First-principles data

Within MACE-MPA-0+D3(BJ) (machine-learned potential), Ba3 Se1 Si1 (space group Imma, no. 74) is found to have an average volume per atom of 41.9 Å³ per atom.
Within HSE06+D3(BJ), ZrTaSe2Te2 (space group P-3m1) (at 1.5 GPa) is found to have an average volume per atom of 23.1 Å³ per atom.
Cd5 Fe1 Zr6 (space group Immm, no. 71) (under 4 GPa) was studied in hybrid DFT (HSE06), where its average volume per atom equals 19.9 Å³ per atom.
B1 Fe5 Pb2 (space group I4/mcm, no. 140) was studied in DFT (PBEsol) (remark: doubtful: it relaxed to a cell whose proportions differ from the given one's by over 8%), where its average volume per atom equals 14.0 Å³ per atom.
TiP2O6F2 (space group P-3m1) was studied in SevenNet-0+D3(BJ) (machine-learned potential), where its average volume per atom equals 13.1 Å³ per atom.
In the lab, unstrained SnSe2 (P-3m1) shows a volume of 25.64 Å³/atom (diffraction). Within HSE06+D3, 1T-tin diselenide ((10-10) biaxial strain, ε = +1.5%) is found to have an average volume per atom of 27.6 Å³ per atom.
Within rev-vdW-DF2, LaZnGeI (space group R-3m) is found to have an average volume per atom of 29.0 Å³ per atom.
Within EAM (force field), Au1 Co2 Ni1 Pt4 (space group P4mm, no. 99) is found to have an average volume per atom of 13.6 Å³ per atom.
ordered In2.5Ga0.5NAs2 (space group Cm, no. 8) ((010) biaxial strain, ε = -2%) was studied in DFT (r2SCAN), where its average volume per atom equals 22.4 Å³ per atom.
Pb3ZnSe4 (space group P-43m) was studied in PET-OMat-S (machine-learned potential), where its average volume per atom equals 35.9 Å³ per atom.
Within SevenNet-0 (machine-learned potential), Ag1 Gd2 Zn1 (space group P4/mmm, no. 123) ((001) biaxial strain, ε = -1%) is found to have an average volume per atom of 24.0 Å³ per atom.
Within DFT (PBEsol), Fe4 Hf3 Ta1 (space group P4/mmm, no. 123) is found to have an average volume per atom of 14.5 Å³ per atom.
La2 Sb1 Se1 (space group R-3m, no. 166) was studied in DFT (PBEsol), where its average volume per atom equals 30.4 Å³ per atom.
Within DFT (PBEsol), O6 V1 Y3 (space group R3, no. 146) is found to have an average volume per atom of 12.9 Å³ per atom.
In the lab, unstrained TiCr2 (P63/mmc) shows a volume of 14.05 Å³/atom (diffraction). Within DFT (r2SCAN), C14 TiCr2 ((10-10) biaxial strain, ε = -0.75%) is found to have an average volume per atom of 13.1 Å³ per atom.
Fe6 Ni7 Pt1 (space group P4/mmm, no. 123) (under 1.5 GPa) was studied in DFT (PBEsol), where its average volume per atom equals 11.1 Å³ per atom.
Within DFT (PBEsol), Ag3 Cu2 Ni1 Sn2 (space group R3m, no. 160) (under 12 GPa) is found to have an average volume per atom of 14.6 Å³ per atom.
ordered AlAs0.25Sb0.75 (space group I-42m, no. 121) was studied in hybrid DFT (HSE06), where its average volume per atom equals 27.6 Å³ per atom.
Within DFT (r2SCAN), Ag1 La1 Pb1 S2 Se1 (space group Cmcm, no. 63) is found to have an average volume per atom of 26.1 Å³ per atom.
Within rVV10, Re1 Se2 Te4 W2 (space group P3m1, no. 156) is found to have an average volume per atom of 25.7 Å³ per atom.
MgCN2 (space group R-3m) (-1% uniaxial strain along [0001]) was studied in DFT (r2SCAN), where its average volume per atom equals 10.8 Å³ per atom.
Within DFT (PBEsol), Ta3Pt4 (space group I4/mmm) is found to have an average volume per atom of 16.2 Å³ per atom.
Within DFT (r2SCAN), F1 H5 Rb2 Sn1 (space group I4mm, no. 107) is found to have an average volume per atom of 17.5 Å³ per atom.
Hg1 Pb3 Se6 Sn2 (space group C2/m, no. 12) was studied in PET-MAD-S 1.6 (machine-learned potential), where its average volume per atom equals 27.9 Å³ per atom.
LaMnNP (space group P4/nmm) (spins alternating (001) planes) was studied in DFT (r2SCAN), where its average volume per atom equals 14.9 Å³ per atom.
Hf1 Pt2 S2 Se4 (space group P3m1, no. 156) ((0001) biaxial strain, ε = -2.4%) was studied in HSE06+D3, where its average volume per atom equals 21.6 Å³ per atom.
Within MACE-MPA-0 (machine-learned potential), Co2 Cr1 Ga2 Ir2 Zn1 (space group P4mm, no. 99) is found to have an average volume per atom of 13.0 Å³ per atom.
Al2 C2 Cr3 Nb1 (space group P3m1, no. 156) was studied in SevenNet-l3i5 (machine-learned potential), where its average volume per atom equals 12.2 Å³ per atom.
Au1 Rh1 Sb2 Ta12 (space group Pmm2, no. 25) ((001) biaxial strain, ε = -0.8%) was studied in r2SCAN+SOC, where its average volume per atom equals 17.6 Å³ per atom.
spinel cobalt ferrite was studied in DFT (PBEsol) (remark: doubtful), where its average volume per atom equals 9.2 Å³ per atom.
Within DFT (PBEsol), LaNd2SnO (space group P4/mmm) is found to have an average volume per atom of 23.6 Å³ per atom.
Within MACE-MPA-0 (machine-learned potential), NbVB6 (space group Cm) is found to have an average volume per atom of 8.6 Å³ per atom.